Simulation summary

HSE06 run on sphalerite-type CdTe finished: cell length a = 6.563 Å, mass density = 5.639 g/cm3, average nearest-neighbor distance = 2.842 Å, average distance between Cd and its 4 nearest neighbours = 2.842 Å [observed: a = 6.482 Å (zinc blende), density = 5867 kg/m³ (sphalerite)]
SevenNet-l3i5 (machine-learned potential) run on Ca₂Pd₃As (R3̄m) finished: isotropic shear modulus μ (Hill approximation) = 28.57 GPa, isotropic Young's modulus in the Voigt–Reuss–Hill (VRH) scheme = 77.72 GPa, C11 = 137.5 GPa, C12 = 66.65 GPa, C13 = 69.23 GPa, C33 = 150.5 GPa